* YCo$_{2}$S [P4mm], no spin: r2SCAN shear modulus G 66 GPa, elastic modulus (E) 169 GPa
* hexagonal Ba2CrRuO6 [P6_3mc], element: Cr: PBEsol+U+V average U value from linear response theory 6.94 eV, average intersite interaction V with the ligands from linear-response theory 1.36 eV, d-state share of the valence band edge calculated with PBEsol+U+V 18 %
* sulfurous dichloride [P2$_{1}$/c]: r²SCAN+D4 E$_{f}$ -0.68 eV atom⁻¹
* Rb2CdCl4 [I4/mmm]: r²SCAN+rVV10 density 3.28 g/cm³, energy relative to competing phases 16 meV atom⁻¹, E$_{coh}$ 3.13 eV atom⁻¹
* dimanganese trioxide [Ia$\bar{3}$]: r²SCAN+U maximum on-site magnetic moment 3.49 Bohr magnetons, spontaneous magnetization 1.76 T, magnitude of the spin polarisation P at the Fermi energy 100 %, energetic preference for ferromagnetism over the lowest-lying alternative ordering 13 meV per magnetic atom; vs expt.: Mn2O3 (Pbca): ordered moment = 3.3 μB (for Mn, 2 K, neutron powder diffraction)
* cubic aluminium phosphide, no spin: r2SCAN E$_{f}$ -0.75 eV atom⁻¹; vs expt.: AlP (F-43m): formation enthalpy = -160 kJ/mol (298 K, thermochemical tables)
* Lu$_{3}$NiAl$_{5}$ [P$\bar{6}$2m]: r2SCAN density 7.06 g/cm³, energy relative to competing phases -7 meV atom⁻¹, E$_{coh}$ 4.55 eV atom⁻¹, N(E$_{F}$) 0.27 per eV per atom
* La$_{2}$TiS$_{5}$ [Pba2]: r2SCAN magnetization M 0.00 Bohr magnetons per atom
* Be3As2 [I-42d]: r²SCANh cell volume per atom 14.7 Å3/atom
* lithium orthothiophosphate [P$\bar{4}$3m]: HSE06 calculated smallest valence-to-conduction band separation at the same k-point 4.33 eV, density 1.39 g/cm³, energy relative to competing phases -49 meV atom⁻¹
* (As4S5)(As4S4Cl2) [P1]: r²SCAN+D4 magnetization M 0.00 Bohr magnetons per atom
* Rb$_{3}$Lu$_{3}$Te$_{2}$S$_{4}$ [P$\bar{3}$m1]: PBEsol PBEsol (∂P/∂T)_V at 300 K 1.92 MPa/K
* BaAc$_{2}$S$_{4}$ [I$\bar{4}$2d]: r2SCAN calculated band-gap energy 2.87 eV
* MgPd2H [P6222]: r2SCAN density 7.85 g/cm³, E$_{coh}$ 3.51 eV atom⁻¹, N(E$_{F}$) 0.19 per eV per atom
* Ca$_{2}$NiFeO$_{4}$ [I4/mmm]: HSE06 calculated band-gap energy 0.27 eV
* Zr$_{3}$O$_{5}$Te [Pmmn]: r²SCAN+rVV10 density 6.38 g/cm³, energy relative to competing phases 37 meV atom⁻¹, E$_{coh}$ 7.16 eV atom⁻¹
* K$_{2}$CaBeF$_{6}$ [Fm$\bar{3}$m]: HSE06 calculated band-gap energy 9.61 eV
* CsCuF$_{4}$ [P4/mmm]: r2SCAN cell volume per atom 15.8 Å3/atom
* Ni3Ru2Os2O12 [C2/m]: PBE density 7.94 g/cm³, energy relative to competing phases 44 meV atom⁻¹, E$_{coh}$ 5.22 eV atom⁻¹, N(E$_{F}$) 0.85 per eV per atom
* sodium bismuth sulfide [I4$_{1}$/amd]: HSE06+D3 E$_{f}$ -0.86 eV atom⁻¹
* RbYbPt$_{3}$ [P$\bar{3}$m1]: r2SCAN cell volume per atom 23.5 Å3/atom
* BaMn$_{5}$O$_{6}$ [C2]: r²SCAN+U density 4.82 g/cm³, energy relative to competing phases 80 meV atom⁻¹
* KAlSi$_{2}$S$_{6}$ [P1]: r2SCAN cell volume per atom 23.2 Å3/atom
* CrO2H [Pa-3]: r²SCAN+rVV10 maximum on-site magnetic moment 2.50 Bohr magnetons, spontaneous magnetization 1.19 T, energetic preference for ferromagnetism over the lowest-lying alternative ordering 4 meV per magnetic atom
* La$_{2}$MnGe$_{6}$ [Amm2]: r2SCAN density 6.40 g/cm³, energy relative to competing phases 115 meV atom⁻¹, E$_{coh}$ 4.26 eV atom⁻¹, N(E$_{F}$) 0.38 per eV per atom
* Hf5Sn2S12 [C2/m], no spin: PBE E$_{f}$ -1.33 eV atom⁻¹
* K2CoMnS4 [C2], double counting: fixed, kelvin: 600: PBEsol+DMFT at 600 K with a fixed double counting DMFT magnetic-ion character of the band-edge states (lesser of the two edge values, 0 if there is no gap or a broad band defines it) 0.0 %
* BaLaBiNiO$_{6}$ [I$\bar{4}$]: r²SCAN+U maximum on-site magnetic moment 1.67 Bohr magnetons, spontaneous magnetization 0.00 T, energetic preference for ferromagnetism over the lowest-lying alternative ordering -38 meV per magnetic atom
* Rb$_{2}$Li$_{5}$B$_{7}$O$_{14}$ [Ama2]: r2SCAN E$_{f}$ -2.53 eV atom⁻¹
* CdPd$_{2}$Te$_{3}$ [P$\bar{3}$m1]: r²SCAN+rVV10 shear modulus G 23 GPa, elastic modulus (E) 60 GPa
* V$_{2}$MoO$_{8}$ [C2], no spin: r2SCAN cell volume per atom 12.5 Å3/atom; vs expt.: V2MoO8 (Cmm2): volume = 13.18 Å³/atom (diffraction)
* Ca$_{2}$Tb$_{3}$GeSi$_{2}$ [Cmcm]: r2SCAN cell volume per atom 25.7 Å3/atom